Computed values

We ran DFT (PBEsol) on MnFe5CoNi [Immm] (-3% biaxial strain in the (001) plane) and found that its volume is 10.8 Å³ per atom.

When orthorhombic C2W2Zr [Immm, No. 71] is calculated with PET-MAD-S 1.6 (machine-learned potential), the volume is 12.9 Å³ per atom.

When KBaTa2O6 [Fm-3m] is calculated with MS2, the volume is 13.2 Å³ per atom.

When trigonal AuCu2InSn4 [P-3m1, No. 164] is calculated with MACE-MPA-0 (machine-learned potential), the volume is 23.0 Å³ per atom.

We ran DFT (PBEsol) on tetragonal GeLaPt2Sb [P4/nmm, No. 129] and found that its volume is 20.6 Å³ per atom.

We ran rev-vdW-DF2 on trigonal Ga2MnRh3 [P-3m1, No. 164] (FM configuration) and found that its volume is 13.7 Å³ per atom.

When tetragonal Bi4CsKMg4Na2 [I4mm, No. 107] is calculated with DFT (PBEsol), the volume is 33.3 Å³ per atom.

We ran r2SCAN+rVV10 on trigonal MoSe3TeW [P-3m1, No. 164] and found that its volume is 21.9 Å³ per atom.

We ran r2SCAN+D3(BJ) on trigonal SnTe2 [P-3m1, No. 164] and found that its volume is 30.7 Å³ per atom.

When monoclinic Bi2ClS3ScSe [Cm, No. 8] (under biaxial strain of -0.75% in the (001) plane) is calculated with r2SCAN meta-GGA (remark: doubtful: a label or description may not fit the structure that was computed), the volume is 24.7 Å³ per atom.

When triclinic O11Sc2Si4 [P-1, No. 2] is calculated with HSE06+D3, the volume is 14.5 Å³ per atom.

When Nb5Ir7 [Pmm2] (at 12 GPa) is calculated with r2SCAN meta-GGA, the volume is 15.0 Å³ per atom.

We ran DFT (PBEsol) on monoclinic As2La6P3Te [C2/m, No. 12] and found that its volume is 28.2 Å³ per atom.

When tetragonal Cu2FeRh [P4/mmm, No. 123] is calculated with PET-OMat-S (machine-learned potential), the volume is 12.6 Å³ per atom.

We ran AM05 on tetragonal AgAl4CuNi6 [I4/mmm, No. 139] and found that its volume is 11.8 Å³ per atom.

As measured, unstrained O5Ta2 (Pmmm) has a volume of 12.73 Å³/atom (diffraction). We ran DFT (PBEsol) on orthorhombic O5Ta2 [Pmmn, No. 59] (under uniaxial strain of +1% in the [100] direction) and found that its volume is 13.9 Å³ per atom.

When Ti3STe5 [P3m1] (+3% biaxial strain in the (0001) plane) is calculated with r2SCAN+D3(BJ), the volume is 26.6 Å³ per atom.

We ran HSE06 hybrid DFT on In3Al2As2Sb3 [Cm] (-1% biaxial strain in the (001) plane) and found that its volume is 29.5 Å³ per atom.

We ran DFT (PBEsol) on tetragonal ordered BaIn2.5Al1.5 [P-4m2, No. 115] (2 GPa) and found that its volume is 25.5 Å³ per atom.

We ran DFT (PBEsol) on rhombohedral ordered ZnS0.5Se0.5 [R3m, No. 160] (1.5 GPa) and found that its volume is 20.3 Å³ per atom.

Measurements on AlRu (Pm-3m) find a volume of 13.39 Å³/atom (diffraction). We ran HSE06 hybrid DFT on B2 AlRu [Pm-3m, No. 221] and found that its volume is 13.1 Å³ per atom.

Experimentally, OTi3 (P-31c) at ambient pressure has a volume of 13.72 Å³/atom (diffraction). We ran GFN1-xTB (tight binding) on rhombohedral OTi3 [R32, No. 155] (4 GPa) and found that its volume is 13.7 Å³ per atom.

We ran DFT (PBEsol) on monoclinic GaO8V3 [Cm, No. 8] (ferromagnetic (010) planes stacked antiferromagnetically) and found that its volume is 11.2 Å³ per atom.

We ran DFT (PBEsol) on InSiP [R3m] and found that its volume is 23.4 Å³ per atom.